{"compound": "W2Pt4NiSi5", "space_group": "Pm", "method": "SevenNet-l3i5 (machine-learned potential)", "bulk modulus B [GPa]": 187}
{"compound": "AsIn3P2", "space_group": "Cc", "method": "DFT-PBEsol", "vt (polycrystal) [km/s]": 2.446, "θD from elastic constants [K]": 273.4}
{"compound": "vacancy-ordered double perovskite rubidium hexachloropalladate(IV)", "system": "(111) slab, 22.7 Å slab", "method": "DFT-HSE06", "CBM depth below vacuum [eV]": 5.19}
{"compound": "La2YScO6", "space_group": "Cm", "method": "DFT-PBEsol", "remark": "doubtful: it includes the strain energy of another functional's geometry", "enthalpy of formation [eV atom⁻¹]": -3.47}
{"compound": "Ga3PBi2", "space_group": "Imm2", "system": "(100) surface, 8.5 Å film", "method": "DFT-PBE", "remark": "doubtful: it includes the strain energy of another functional's geometry", "E_surf [J/m^2]": 0.33}
{"compound": "FeNiPt2(110) surface", "space_group": "P4/mmm", "system": "5.8 Å slab", "method": "DFT (LDA)", "electronic density of states near the Fermi level (within about 0.2 eV) [states/eV per atom]": 1.451, "spin polarization near the Fermi level [%]": -49.73, "highest spin magnetic moment among all atomic sites [μ_B]": 3.193}
{"compound": "rutile hafnium(IV) oxide(001) surface", "system": "4.8 Å slab", "method": "HSE06@PBE", "E_vac − E_VBM [eV]": 6.02}
{"compound": "Cd5Mg2O8Zn", "space_group": "Pm", "method": "DFT-r2SCAN", "enthalpy of formation [eV atom⁻¹]": -1.64}
{"compound": "hafnium(IV) carbide", "system": "film, in (110) orientation,, approximately 14 Å thick, with Zr on the outermost Hf sites", "method": "DFT (LDA)", "mean NN distance [Å]": 2.245, "separation of the outermost nuclei along the surface normal [Å]": 12.81, "substituent–host nearest-neighbor distance in the film [Å]": 2.184}
{"compound": "AuCuSn2(11-20) surface", "space_group": "P-3m1", "system": "4.2 Å slab", "method": "DFT-PBEsol", "E_surf [J/m^2]": 0.82}
{"compound": "Mo3S2Se4", "system": "2D slab", "method": "GFN1-xTB (tight binding)", "computed band-gap energy [eV]": 1.31}
{"compound": "W2MoSi6", "space_group": "Fmmm", "method": "optB88-vdW", "electronic density of states near the Fermi level (within about 0.4 eV) [states/eV per atom]": 0.132}
{"compound": "rosiaite-type lead metaantimonate", "method": "DFT-r2SCAN", "remark": "doubtful: it includes the strain energy of another functional's geometry", "enthalpy of formation [eV atom⁻¹]": -1.57}
{"compound": "PtNiCuAl3", "space_group": "R3m", "method": "rSCAN", "electronic density of states near the Fermi level (within about 0.4 eV) [states/eV per atom]": 0.471}
{"compound": "wurtzite GaP", "space_group": "P63mc", "method": "SevenNet-l3i5 (machine-learned potential)", "volume per atom [Å^3/atom]": 20.9, "observed": "GaP (F-43m): volume = 20.24 Å³/atom (diffraction)"}
{"compound": "Ag3In", "system": "film, in (111) orientation,, approximately 10 Å thick, with Li on the outermost Ag sites", "method": "PBE+D3(BJ)", "workfunction [eV]": 3.63}
{"compound": "hcp Mg", "space_group": "P63/mmc", "method": "PET-OMAD-S (machine-learned potential)", "bulk modulus B [GPa]": 35, "observed": "bulk modulus = 35.7 GPa"}
{"compound": "Hf4S7Se", "system": "2D slab", "method": "DFT-PBEsol", "CBM depth below vacuum [eV]": 5.24}
{"compound": "orthorhombic caesium lead bromide(010) surface", "system": "4.5 Å slab", "method": "PBE+D3", "remark": "doubtful: it includes the strain energy of another functional's geometry", "E_surf [J/m^2]": 0.22}
{"compound": "trilithium nitride", "space_group": "P6/mmm", "system": "V_Li^{0} (2-fold site), 32-atom supercell", "method": "DFT (LDA)", "highest spin magnetic moment among all atomic sites [μ_B]": 0.247}
{"compound": "NbSe4W", "space_group": "P-6m2", "method": "DFT (LDA)", "electronic density of states near the Fermi level (within about 0.4 eV) [states/eV per atom]": 0.409}
{"compound": "indium gallium zinc oxide(11-20) surface", "space_group": "R3m", "system": "5.0 Å slab", "method": "DFT-PBEsol", "E_surf [J/m^2]": 1.23}
{"compound": "B33 HfNi", "space_group": "Cmcm", "system": "(001) surface, 6.1 Å film", "method": "DFT-PBE", "workfunction [eV]": 3.89}
{"compound": "6H-zinc monosulfide", "method": "HSE06@PBE", "computed minimum direct energy gap [eV]": 3.197, "observed": "band gap = 3.84 eV (6H)"}
{"compound": "cubic trivanadium silicide", "system": "Ge_Si, substituted fraction x = 1/8", "method": "DFT-r2SCAN", "electronic density of states near the Fermi level (within about 0.4 eV) [states/eV per atom]": 1.181}
{"compound": "Zr3Ta2C5", "space_group": "C2/m", "system": "W substituting for Zr (site 2 of 2), 1 in 9", "method": "r²SCAN+SOC", "electronic density of states near the Fermi level (within about 0.4 eV) [states/eV per atom]": 0.246}
{"compound": "MgSe2Zn(11-20) surface", "space_group": "P3m1", "system": "4.1 Å slab", "method": "DFT-PBEsol", "E_surf [J/m^2]": 0.36}
{"compound": "CdSb2Sn(11-20) surface", "space_group": "P3m1", "system": "9.2 Å slab", "method": "DFT-PBEsol", "CBM depth below vacuum [eV]": 4.33}
{"compound": "Ga2InP3(100) surface", "space_group": "I-4m2", "system": "3.9 Å slab", "method": "PET-OMAD-S (machine-learned potential)", "E_surf [J/m^2]": 0.66}
{"compound": "Ga4As3P", "space_group": "P-43m", "system": "neutral P vacancy, 32-atom cell", "method": "DFT-PBEsol", "remark": "doubtful", "total spin moment ms of the cell [μ_B]": 0.320, "highest spin magnetic moment among all atomic sites [μ_B]": 0.023}
{"compound": "In2Al3As5", "space_group": "R3m", "system": "(11-20) surface, 4.1 Å film", "method": "DFT-PBE", "CBM depth below vacuum [eV]": 3.44}
{"compound": "N3NbTi2(001) surface", "space_group": "I4/mmm", "system": "6.5 Å slab", "method": "DFT-PBEsol", "remark": "doubtful: it includes the strain energy of another functional's geometry", "E_surf [J/m^2]": 1.74}